Calculated properties

Within HSEsol, Y3Co4As4 (space group Immm) is found to have a computed E_gap of 0.00 eV.
Within DFT (PBEsol), Sr2GeTe4 (space group P21/m) (remark: without LO-TO splitting) is found to have a highest Γ-point phonon frequency of 230 1/cm.
Within DFT (r2SCAN), V2MoNi (space group P4/mmm) (at 6 GPa) is found to have a ΔV/V0 of -2.512 %.
Within hybrid DFT (HSE06), CuV2O6 (copper metavanadate) (space group P-1) (+2% uniaxial strain along [001]) is found to have a unit-cell edge length a of 3.581 angstrom, a cell length b of 5.056 angstrom, a c of 6.931 angstrom, a ρ_calc of 3.627 g/cc, an avg. NN distance rNN of 1.719 angstrom and a shortest O–X distance (X in the first shell) of 1.628 angstrom. Measurements on CuV2O6 (triclinic, P-1) find a = 9.168, b = 3.543, c = 6.478 Å (crystal structure determination, on the paper's own axes).
La4CoPdSn8 (space group Cm) was studied in BEEF-vdW (remark: doubtful: it includes the strain energy of another functional's geometry), where its heat of formation equals -0.62 eV/atom.
Mg2Cd2S3Se (space group R3m) was studied in DFT (r2SCAN), where its computed lowest direct band-gap energy E_dir equals 1.807 eV.
Within DFT (PBEsol), MoCoSi (space group Pnma) is found to have an average DOS within approximately ±0.4 eV of the Fermi level of 0.824 states/eV per atom, a Voigt–Reuss–Hill shear modulus of 123.5 GPa, an E_Hill of 320.4 GPa, a VRH Poisson's ratio of 0.297, an aggregate compressional wave velocity VP of 7.201 km/s and a transverse wave speed cT in a polycrystalline solid of 3.868 km/s.
Within DFT (LDA), C15H7Cl2N4O2 (space group P21/c) (at 1 GPa) is found to have a me* of 0.87 m_e.